Simulation summary

Within r2SCAN+rVV10, SrPbO₃ (Pnma) is found to have a volume of 15.7 Å³ per atom. Experimentally, SrPbO3 (Pnma) has a volume of 14.54 Å³/atom (diffraction). Y₄IrSi₃ (Pmm2) was studied in r2SCAN, where its volume equals 21.9 Å³ per atom. the (110) NaGaGeS₄ surface (I-4) (atoms: as cut) was studied in r2SCAN+rVV10 (remark: from the mean of two faces 0.7 eV apart), where its semilocal ionisation potential IP = E_vac − EV equals 6.60 eV and its semilocal EA equals 3.35 eV. Within LDA, the (111) C54 TiGe₂ surface is found to have a surface energy per unit area of 1.57 J m-2. the (10-11) La₃AgSnS₇ surface (P6₃) was studied in r2SCAN (remark: may be polar), where its surface energy per unit area equals 0.67 J m-2. Within r2SCAN, Sc4ZnS2 (Cmcm) is found to have a bulk modulus B0 of 88 GPa. Within r2SCAN+rVV10, BeHfTe (P4/nmm) is found to have a calculated density of 8.17 g/cm3, an energy relative to competing phases of 601 meV atom⁻¹, a cohesive energy of 4.42 eV/atom and an electronic density of states at the Fermi level N(EF) of 0.58 per eV per atom. HgGa4P4Se (R3m) was studied in G0W0 from r2SCAN (with r2SCAN's spin-orbit coupling added), where its computed smallest direct gap from G0W0 with spin-orbit coupling equals 1.65 eV and its computed energy difference between the lowest direct and fundamental quasiparticle gaps (G₀W₀ including spin–orbit coupling) equals 0.00 eV.